Computed values

HSEsol run on orthorhombic chromium vanadate [Cmcm, #63] finished: calculated bandgap = 3.02 eV [measured: band gap 2.62 eV (orthorhombic CrVO4-type (phase III), powder, 300 K, optical absorption)]
HSE06@PBE run on MoSSe [P3m1] finished: calculated bandgap = 0.88 eV [measured: MoSSe (P3m1): band gap 1.96 eV (film, 1 layer, 13 K, scanning tunnelling spectroscopy)]